Calculated properties

Crystal	Space group	experiment	Functional	Bulk modulus K [GPa]
orthorhombic TiW intermetallic	Cmmm, orthorhombic	-	r2SCAN meta-GGA	199
half-Heusler lithium zinc phosphide	-	-	r2SCAN meta-GGA	70
C15 SrIr₂	-	bulk modulus = 148.7 GPa (cubic Laves phase C15 (MgCu2 type))	r2SCAN meta-GGA	160
monoclinic LiP (lithium monophosphide)	P2₁/c, monoclinic	-	r2SCAN meta-GGA	43
monoclinic Th₂C₂Se	C2/c, monoclinic	-	r2SCAN meta-GGA	102
Pt5AlP	P4/mmm	-	r2SCAN meta-GGA	241
orthorhombic SrMgO₂ (strontium magnesium oxide)	Pnma, orthorhombic	-	r2SCAN meta-GGA	66
Hf2NbIn	P4/mmm	-	r2SCAN meta-GGA	115
PbZrO4	P2/c	-	DFT (PBEsol)	140
rhombohedral Th₂Fe₁₇ intermetallic	R3̄m, rhombohedral	-	r2SCAN meta-GGA	139
orthorhombic CdInSbTe	Pmn2₁, orthorhombic	-	r²SCAN+rVV10	44
B11 TiAg	P4/nmm, tetragonal	-	r2SCAN meta-GGA	115
NbSbTe	C2/m	-	r²SCAN+rVV10	74
olivine-type Mn₂SiS₄	Pnma, orthorhombic	-	r2SCAN meta-GGA	61
monoclinic K₂BH₄	P2₁/m, monoclinic	-	r2SCAN meta-GGA	7
YAsS4	P-1	-	r²SCAN+rVV10	22
monoclinic Zr₅S₂ (zirconium sulfide)	C2/c, monoclinic	-	r2SCAN meta-GGA	125
tetragonal PrMnO₄ (praseodymium manganese oxide)	I4₁/amd, tetragonal	-	r2SCAN meta-GGA	121
cubic MnNi₄Al₃ intermetallic	Im3̄m, cubic	-	r2SCAN meta-GGA	170
tetragonal AlZrN₂ (aluminum zirconium nitride)	P4/mmm, tetragonal	-	r2SCAN meta-GGA	232
K3Ag3Bi2	R-3m	-	r²SCAN+rVV10	22
triclinic Si₂C₂H₃Cl₅	P1̄, triclinic	-	r2SCAN meta-GGA	5
tetragonal LiAl₅S₈ (lithium aluminum sulfide)	P4̄2m, tetragonal	-	r2SCAN meta-GGA	40
Tl2BaTe2	P-3m1	-	r²SCAN+rVV10	21